{"formula": "cesium nickel oxide CsNiO3", "sg": "#194", "xc": "r²SCAN+U", "volume [Å³ per atom]": 16.7}
{"formula": "lithium scandium sulfide LiScS2", "sg": "#166", "xc": "r2SCAN", "volume [Å³ per atom]": 18.0}
{"formula": "orthorhombic KH2AsO4", "xc": "r²SCAN+rVV10", "volume [Å³ per atom]": 12.7}
{"formula": "Rb5Co2F12", "sg": "P-1", "xc": "r²SCAN+U", "volume [Å³ per atom]": 17.8}
{"formula": "Th-Mg-Al compound ThMgAl", "sg": "#139", "xc": "r2SCAN", "volume [Å³ per atom]": 25.3}
{"formula": "MnFe(CO3)2", "sg": "#13", "xc": "r2SCAN", "volume [Å³ per atom]": 9.9}
{"formula": "AgSnBr3", "sg": "R3c", "xc": "r²SCAN+rVV10", "volume [Å³ per atom]": 31.1}
{"formula": "lithium manganese antimonide Li3MnSb2", "sg": "#137", "xc": "r2SCAN", "volume [Å³ per atom]": 20.9}
{"formula": "LiMg3(PO4)(P2O7)", "sg": "Pnma", "xc": "r2SCAN", "volume [Å³ per atom]": 11.0, "experiment": "volume 11.06 Å³/atom (298 K, diffraction)"}
{"formula": "Na3Mg2SbO6", "sg": "#12", "xc": "PBE", "volume [Å³ per atom]": 11.5}
{"formula": "potassium silver niobium selenide KAg2NbSe4", "sg": "#40", "xc": "r²SCAN+rVV10", "volume [Å³ per atom]": 29.0}
{"formula": "ThNCl", "sg": "#129", "xc": "r2SCAN", "volume [Å³ per atom]": 19.5}
{"formula": "CsCrO3Cl", "sg": "#62", "xc": "r2SCAN", "volume [Å³ per atom]": 21.8}
{"formula": "AuMo2S4Br", "sg": "#26", "xc": "r²SCAN+rVV10", "volume [Å³ per atom]": 21.2}
{"formula": "Ti-Ga compound Ti2Ga", "sg": "#194", "xc": "r2SCAN", "volume [Å³ per atom]": 16.4}
{"formula": "Li3Cr3S4I4", "sg": "R3m", "xc": "r2SCAN", "volume [Å³ per atom]": 23.9}
{"formula": "cobalt aluminum oxide Co5Al3O12", "sg": "#12", "xc": "r²SCAN+U", "volume [Å³ per atom]": 9.2}
{"formula": "V3CAs", "sg": "Pnma", "case": "no spin", "xc": "r2SCAN", "volume [Å³ per atom]": 11.9, "experiment": "V3CAs (Cmcm): volume 12.21 Å³/atom (diffraction)"}
{"formula": "pyrite-type MgTe2", "sg": "Pa-3", "xc": "PBE", "volume [Å³ per atom]": 29.9, "experiment": "volume 28.89 Å³/atom (diffraction)"}
{"formula": "Cs2PtPo2", "sg": "#36", "case": "ISPIN = 1", "xc": "r²SCAN+rVV10", "volume [Å³ per atom]": 41.3}
{"formula": "calcium nickel germanide CaNiGe3", "sg": "#107", "xc": "r2SCAN", "volume [Å³ per atom]": 18.1}
{"formula": "Ti-Fe-Sn compound Ti2Fe2Sn", "sg": "#127", "xc": "r2SCAN", "volume [Å³ per atom]": 15.6}
{"formula": "vanadium hydride V2H", "sg": "#129", "xc": "PBE", "volume [Å³ per atom]": 9.8}
{"formula": "cesium lithium manganese chloride Cs2LiMnCl6", "sg": "#136", "xc": "PBE", "volume [Å³ per atom]": 28.2}